First-principles data

[PW91] rhombohedral In3ScO6 in R3 (remark: doubtful: it includes the strain energy of another functional's geometry): energy of formation = -2.1 eV per atom
[LDA] trigonal HgZn3S4 in P3m1, biaxially strained by -1.5% in the (0001) plane: hole mass (harmonic mean over directions) = 0.375 m_e
[PBEsol] rhombohedral YLaAl2O6 in R3: volume = 12 Å³ per atom
[PBE] infinite-layer SrFeO2 in P4/mmm, no spin: lattice constant a = 3.769 Å, lattice constant c = 3.678 Å, density = 5.576 g/cm³, mean distance to the nearest neighbour = 2.072 Å [measured: SrFeO2 (P4/mmm): a = 3.991, c = 3.475 Å (diffraction)]